DFT results

HSEsol run on chalcopyrite silver aluminium telluride finished: theoretical band gap = 2.09 eV [observed: band gap 2.35 eV]
HSEsol run on CdKBr3 [Pnma, no. 62] finished: theoretical band gap = 3.99 eV
HSE06 run on PbNiTh [F-43m, no. 216] finished: theoretical band gap = 0.48 eV
r2SCAN run on CoMnLuSi2 [I-4m2, no. 119] finished: theoretical band gap = 0.00 eV
r2SCAN+D4 run on CHN2Se2 [P21/m] finished: theoretical band gap = 0.37 eV
r2SCANh run on ZnLiNaCl4 [I-4, no. 82] finished: theoretical band gap = 6.05 eV
HSE06 run on AuLaS2 [R-3m, no. 166] finished: theoretical band gap = 3.18 eV
HSE06 run on diaspore (aluminum oxide hydroxide) [Pnma, no. 62] finished: theoretical band gap = 7.74 eV
HSE06 run on In2YN3 [Cmc21, no. 36] finished: theoretical band gap = 2.22 eV
r2SCAN run on LaCa3SbTe3 [P4/nmm, no. 129] finished: theoretical band gap = 0.10 eV
r2SCAN+U run on NiLaSrO4 [Cmmm, no. 65] finished: theoretical band gap = 0.20 eV
HSE06 run on Al2Rb2H3 [C2/m, no. 12] finished: theoretical band gap = 0.94 eV
r2SCAN run on Bi4Pb2Sb2Te11 [R3m, no. 160] finished: theoretical band gap = 0.67 eV
PBE run on Ca2Pt3O8 [R-3m] finished: theoretical band gap = 1.02 eV
HSE06 run on SrP3 [C2/m, no. 12] finished: theoretical band gap = 0.96 eV
HSE06+D3 run on AuLiS [Cmcm, no. 63] finished: theoretical band gap = 2.30 eV
HSE06 run on CsScSe2O8 [P-3m1, no. 164] finished: theoretical band gap = 6.05 eV
HSE06 run on alpha-gallium germanium telluride finished: theoretical band gap = 0.87 eV
HSE06 run on TlRbBr3 [P-1, no. 2] finished: theoretical band gap = 2.71 eV
G0W0 with spin-orbit coupling run on BiAs2Te3I3 [R3, no. 146] finished: theoretical band gap = 0.98 eV
HSE06 with spin-orbit coupling run on Bi2SrBaCs2 [Pmn21, no. 31] finished: theoretical band gap = 1.05 eV
HSE06 run on Sn4LiCs3 [P-4m2, no. 115] finished: theoretical band gap = 0.81 eV
HSE06 run on Li2CuAlP2 [P-4m2] finished: theoretical band gap = 1.46 eV
HSE06 run on Ta2FeSe6 [Cmcm, no. 63] finished: theoretical band gap = 1.52 eV